Calculated properties

Compound & Space group & Functional & Result & experiment \\
\hline
Mg$_{3}$ZnO$_{4}$ & Cmmm, no. 65 & r2SCAN+rVV10 & average electron effective mass 0.33 m0 & - \\
C$_{2}$H$_{8}$FN$_{4}$O$_{4}$P & Cc, no. 9 & rVV10 & average volume per atom 9.3 Å³/atom & volume = 9.40 Å³/atom (120 K, diffraction) \\